Zn6GaSb (P-6m2, hexagonal)
functional: r²SCAN+SOC
density of states within about 0.2 eV of the Fermi level: 0.349 states/eV per atom

MnRh3B2C2 (P-6m2, hexagonal)
functional: DFT-LDA
density of states within about 0.2 eV of the Fermi level: 0.288 states/eV per atom

ZrRu2Nb2N5 (Imm2)
functional: DFT (PBEsol)
density of states within about 0.2 eV of the Fermi level: 0.527 states/eV per atom

NbPtSe2Te2 (P2/m)
functional: r²SCAN+rVV10
density of states within about 0.2 eV of the Fermi level: 0.679 states/eV per atom

beta-cobalt metal
functional: DFT (PBEsol)
density of states within about 0.2 eV of the Fermi level: 1.141 states/eV per atom
mean Fermi velocity: 3.756 10⁵ m/s
spin polarisation near the Fermi level: -73.13 %
largest spin moment on one atom: 1.665 μB
measured: Co (cubic close-packed (fcc), nanocrystalline, Fm-3m): ordered moment = 1.8 μB (film, 21.6 nm, for Co, 300 K, SQUID magnetometry)

Zr2TiS6 (P-3m1, trigonal)
functional: DFT (PBE)
density of states within about 0.2 eV of the Fermi level: 0.347 states/eV per atom

Hf2Zr2NbN5 (R-3m, rhombohedral)
functional: rSCAN
density of states within about 0.2 eV of the Fermi level: 0.309 states/eV per atom

WReSSe3, sheet, -1.5% biaxial strain in its plane
functional: WC
density of states within about 0.2 eV of the Fermi level: 0.371 states/eV per atom
energy relative to the unstrained cell: 4.985 meV/atom
mean in-plane stress, positive in tension: -1.969 N/m

HfV2O6 (C222, orthorhombic), no spin
functional: DFT-LDA
density of states within about 0.2 eV of the Fermi level: 0.702 states/eV per atom

HfZrB2 (P4/mmm, tetragonal), on the lattice of HfZrC2
functional: DFT (PBE)
density of states within about 0.2 eV of the Fermi level: 0.509 states/eV per atom
mean Fermi velocity: 6.937 10⁵ m/s

WReS4 (P-6m2, hexagonal), at 6 GPa
functional: DFT-LDA
density of states within about 0.2 eV of the Fermi level: 0.447 states/eV per atom

AuAg (Pm, monoclinic), +1.5% shear strain between [010] and [001]
functional: DFT (PBE)
density of states within about 0.2 eV of the Fermi level: 0.256 states/eV per atom

Sc3V3Bi2 (Amm2, orthorhombic), at 0.5 GPa
functional: DFT (PBE)
remark: doubtful
density of states within about 0.2 eV of the Fermi level: 1.173 states/eV per atom

FeCoPdNi (Pmmm)
functional: DFT (PBE)
density of states within about 0.2 eV of the Fermi level: 0.724 states/eV per atom
spin polarisation near the Fermi level: -60.58 %
largest spin moment on one atom: 2.925 μB

α′-Ag3In (Pm-3m), at 5 GPa
functional: SCAN
remark: doubtful
density of states within about 0.2 eV of the Fermi level: 0.266 states/eV per atom

Pt3NiGeSi3 (Pm, monoclinic), +3% uniaxial strain along [001], other dimensions held
functional: r²SCAN+rVV10
density of states within about 0.2 eV of the Fermi level: 0.297 states/eV per atom

CuScO2 (P4/mmm)
functional: LDA+U
density of states within about 0.2 eV of the Fermi level: 0.279 states/eV per atom
mean Fermi velocity: 5.139 10⁵ m/s

LaPt5 (P6/mmm)
functional: LAK
remark: doubtful
density of states within about 0.2 eV of the Fermi level: 0.630 states/eV per atom

NiSbTe4 (P2/m, monoclinic), -1.6% biaxial strain in the (010) plane
functional: DFT (PBEsol)
density of states within about 0.2 eV of the Fermi level: 0.598 states/eV per atom

NiCu3Al4 (Pmmm, orthorhombic)
functional: PW91
remark: doubtful: the k-mesh, or the interpolation on it, may be too coarse
density of states within about 0.2 eV of the Fermi level: 0.216 states/eV per atom

Li4AuInGe2 (R-3m), on the lattice of Li4AuInSn2
functional: revPBE
density of states within about 0.2 eV of the Fermi level: 0.354 states/eV per atom

NaSn2As2 (R-3m, rhombohedral), at 1 GPa
functional: DFT (PBE)
density of states within about 0.2 eV of the Fermi level: 0.334 states/eV per atom

CoNi2Cu3Sn2 (Pm), +1.5% uniaxial strain along [100]
functional: r2SCAN meta-GGA
density of states within about 0.2 eV of the Fermi level: 0.570 states/eV per atom
energy relative to the unstrained cell: 1.040 meV/atom
uniaxial stress, positive in tension: 1.760 GPa

MnFeNi6 (P4/mmm, tetragonal)
functional: r2SCAN meta-GGA
density of states within about 0.2 eV of the Fermi level: 0.459 states/eV per atom
spin polarisation near the Fermi level: -39.54 %
largest spin moment on one atom: 3.672 μB

AgSn2 (Fm-3m, cubic)
functional: DFT (PBEsol)
remark: doubtful
density of states within about 0.2 eV of the Fermi level: 0.534 states/eV per atom
mean Fermi velocity: 10.21 10⁵ m/s

Ti2CuAl (Cmmm, orthorhombic), +1.2% uniaxial strain along [100]
functional: rev-vdW-DF2
density of states within about 0.2 eV of the Fermi level: 1.089 states/eV per atom
mean Fermi velocity: 2.887 10⁵ m/s

SnGe7 (R3m)
functional: DFT (PBE)
density of states within about 0.2 eV of the Fermi level: 0.060 states/eV per atom

MoCrSi2 (P21, monoclinic), +1.6% biaxial strain in the (100) plane
functional: DFT (PBEsol)
density of states within about 0.2 eV of the Fermi level: 0.931 states/eV per atom
energy relative to the unstrained cell: 9.087 meV/atom
mean in-plane stress, positive in tension: 6.577 GPa

Fe3NiAs4 (Pm, monoclinic), on the lattice of Fe3NiP4
functional: rSCAN
density of states within about 0.2 eV of the Fermi level: 0.294 states/eV per atom

HfN (P63mc)
functional: DFT-LDA
density of states within about 0.2 eV of the Fermi level: 0.699 states/eV per atom
mean Fermi velocity: 3.864 10⁵ m/s
shear modulus (Hill average): 37.94 GPa
Young's modulus (Hill average): 107.3 GPa
Poisson's ratio (Hill average): 0.414
longitudinal speed of sound in a polycrystal: 4.782 km/s
measured: HfN (cubic, Fm-3m): shear modulus = 202 GPa, Poisson's ratio = 0.25; HfN (rock salt, Fm-3m): Young's modulus = 411 GPa

Mo6PtSi (Pm-3, cubic)
functional: DFT (PBE)
remark: doubtful
density of states within about 0.2 eV of the Fermi level: 0.431 states/eV per atom

PtNiSi2 (Pmc21, orthorhombic), +2.4% uniaxial strain along [010]
functional: DFT (PBEsol)
density of states within about 0.2 eV of the Fermi level: 0.275 states/eV per atom
energy relative to the unstrained cell: 4.493 meV/atom
uniaxial stress, positive in tension: 4.290 GPa